formula & symmetry & case & method & remark & result & experiment \\
\hline
monoclinic Hf2S3 & C2/m, no. 12 & - & mBEEF & - & near-Fermi-level density of states (DOS, window half-width ≈ 0.2 eV) 0.398 states/eV per atom & - \\
tetragonal CrNb2CN2 & I4/mmm, no. 139 & - & DFT (PBEsol) & - & length of lattice vector a 3.042 Å; c lattice constant 13.19 Å; theoretical density 7.559 g cm⁻³; nearest-neighbor distance averaged over all atoms 2.080 Å & - \\
NaHSe & Cc & - & DFT (PBEsol) & - & static relative permittivity 5.2 & - \\
tetragonal Sr4Rh2Au2CN & I4/mmm, no. 139 & - & DFT-LDA & - & near-Fermi-level density of states (DOS, window half-width ≈ 0.2 eV) 0.316 states/eV per atom & - \\
rhombohedral Sb4Te2S & R-3m, no. 166 & - & PET-OMat-S+D3(BJ) (machine-learned potential) & doubtful: it relaxed to a cell whose proportions differ from the given one's by over 8% & atomic volume 29.2 Å^3/atom & - \\
MoWIr2Co4 & Amm2 & - & PBEsol+DMFT & - & calculated energy gap 0.00 eV & - \\
monoclinic TiSn3S4Se4 & Pm, no. 6 & +1.5% uniaxial strain along [010] & rev-vdW-DF2 & - & atomic volume 24.2 Å^3/atom & - \\
orthorhombic BaMgF4 (barium magnesium tetrafluoride) & Cmcm, no. 63 & +3% uniaxial strain along [010], other dimensions held & hybrid DFT (HSE06) & - & calculated energy gap 8.95 eV & unstrained BaMgF4 (Cmc21): optical gap = 9.5 eV (absorption onset from transmission and excitation spectra) \\
C5H3BrN2O2 & P1 & at 4 GPa & rMGGAC & - & calculated energy gap 2.43 eV & - \\
tetragonal Hf8Ru3Au & P4/mmm, no. 123 & - & DFT-LDA & - & near-Fermi-level density of states (DOS, window half-width ≈ 0.4 eV) 0.880 states/eV per atom & - \\
CsBiSSe & R3m & +1.6% biaxial strain in the (0001) plane & hybrid DFT (HSE06) & - & CBM effective mass 0.22 m_0 & - \\
orthorhombic Ba3BiAs4 & Immm, no. 71 & - & DFT (r2SCAN) & - & longest As–neighbour distance in the first coordination sphere 2.448 Å & - \\
SrAuAs & P63/mmc & - & PET-OMat-S (machine-learned potential) & - & atomic volume 25.5 Å^3/atom & - \\
PdTl6 & P4/mmm & on the lattice of PdIn6 & DFT-LDA & - & near-Fermi-level density of states (DOS, window half-width ≈ 0.2 eV) 0.507 states/eV per atom & - \\
Ti2Nb3Ru5 & P4/mmm & at 5 GPa & hybrid DFT (HSE06) & - & atomic volume 14.7 Å^3/atom & - \\
monoclinic C6H18BGaO & P21/c, no. 14 & at 0.5 GPa & HSE06+D3 & - & atomic volume 8.2 Å^3/atom & C6H18BGaO (P21/c) at ambient pressure: volume = 9.26 Å³/atom (190 K, diffraction) \\
monoclinic Cs2HfCl4Br2 & C2/m, no. 12 & - & DFT (r2SCAN) & - & formation energy per atom -2.23 eV/atom & - \\
tetragonal KLaI4 & P4/mmm, no. 123 & - & hybrid DFT (HSE06) & - & atomic volume 43.7 Å^3/atom & - \\
orthorhombic GdCoSn2 & Cmmm, no. 65 & - & MACE-MPA-0 (machine-learned potential) & - & lowest zone-center optical phonon frequency (negative if imaginary) -32.86 cm-1 & - \\
α-plumbic oxide & - & - & DFT (r2SCAN) & - & formation energy per atom -1.00 eV/atom & formation enthalpy = -265.95 kJ/mol (α (columbite type)) \\
La2Mo2C3 & C2/m & +3% biaxial strain in the (100) plane, other dimensions held & SevenNet-0 (machine-learned potential) & - & E_strain 19.66 meV/atom; half-trace of the in-plane stress tensor (compression negative) 5.788 GPa & - \\
tetragonal HfTi5Ga4 & P4/m, no. 83 & - & PET-OMat-S (machine-learned potential) & - & formation energy per atom -0.41 eV/atom & - \\
cubic monocalcium silicate perovskite & Pm-3m, no. 221 & - & hybrid DFT (HSE06) & - & length of lattice vector a 3.570 Å; theoretical density 4.240 g cm⁻³; nearest-neighbor distance averaged over all atoms 1.933 Å; shortest O nearest-neighbour distance 1.785 Å; longest O–neighbour distance in the first coordination sphere 1.785 Å & density = 4.23 g/cm³ (perovskite, 298 K) \\
BaZn2Si & Cmcm & - & PET-OMat-S (machine-learned potential) & without LO-TO splitting & top zone-centre optical mode 245 cm-1 & - \\